Calculated properties

formula  symmetry  case  lab value  method  result
Rh3Ni2  R-3m  -  -  PBEsol  volume 12 A^3/atom
MgTiS3  C2/c  -  -  SCAN  calculated band gap 1.6 eV
Na6HgSn2  C2/m  -  -  BLYP  calculated band gap 0.0 eV
Hf4Ta4TeSe3  I4mm  -  -  BEEF-vdW  average DOS within approximately ±0.4 eV of the Fermi level 0.619 states/eV per atom
LaNiRuSn2  P4/nmm  -  -  r2SCAN  average DOS within approximately ±0.2 eV of the Fermi level 0.533 states/eV per atom
Ti2InGe  P4/mmm  -  -  r2SCAN  average DOS within approximately ±0.2 eV of the Fermi level 0.463 states/eV per atom; average Fermi velocity 4.076 10⁵ m/s; G_VRH 39.08 GPa; VRH Young's modulus 105.3 GPa; elastic stiffness constant C11 203.0 GPa; elastic stiffness constant C12 67.04 GPa
CoAuCuBi3  P-3m1  -  -  LDA  average DOS within approximately ±0.4 eV of the Fermi level 0.680 states/eV per atom
Y3Ru2In  P4/mmm  under uniaxial strain of +2% in the [100] direction  -  r2SCAN  cell length c 10.86 Å; mass per unit volume 7.314 g/cc; mean nearest-neighbour distance 2.996 Å; smallest first-neighbour distance of yttrium 2.922 Å; maximum first-shell Y–neighbour separation r_max 3.535 Å; mean transverse strain ε_trans -0.639 %
PbS  P63mc  -2% biaxial strain in the (0001) plane  unstrained PbS (Fm-3m): band gap = 0.41 eV (direct)  HSE06  calculated band gap 0.9 eV
PtZr3S6Se2  R-3m  under uniaxial strain of -0.8% in the [0001] direction  -  HSE06  mean transverse strain ε_trans 0.170 %
Na2AgTlF6  R3  -3% (11-20) biaxial strain, out-of-plane dimension fixed  -  PBEsol  me* 0.56 m0
H2CoO2  -  two-dimensional crystal, moments aligned in the same direction  -  rev-vdW-DF2  calculated band gap 0.0 eV
Ag3TlTiS4  P-43m  -  -  HSE06  Poisson's ratio from the Hill-averaged bulk and shear moduli 0.404; aggregate compressional wave velocity VP 2.953 km s⁻¹; aggregate shear-wave velocity VS 1.185 km s⁻¹; θD from elastic constants 134.1 K
Ti2InN  P63/mmc  +1.6% (10-10) biaxial strain  -  PET-MAD-S 1.6 (machine-learned potential)  energy difference ΔE with respect to the unstrained lattice 5.740 meV/atom; average in-plane normal stress (+ tensile, − compressive) 3.983 GPa
Ba5Ga5Sn  P-6m2  +2.4% (0001) biaxial strain  unstrained Ba5Ga5Sn (P-6m2): a = 5.995, c = 10.86 Å (diffraction)  r2SCAN  lattice parameter a 6.141 Å; cell length c 10.72 Å; mass per unit volume 5.474 g/cc; mean nearest-neighbour distance 3.127 Å; smallest first-neighbour distance of barium 3.505 Å; maximum first-shell Ba–neighbour separation r_max 4.403 Å
MgCd4S4Te  R3m  +2.4% uniaxial strain along [0001], other dimensions held  -  PBEsol  energy difference ΔE with respect to the unstrained lattice 3.842 meV/atom; σ_uniaxial (tensile > 0) 1.973 GPa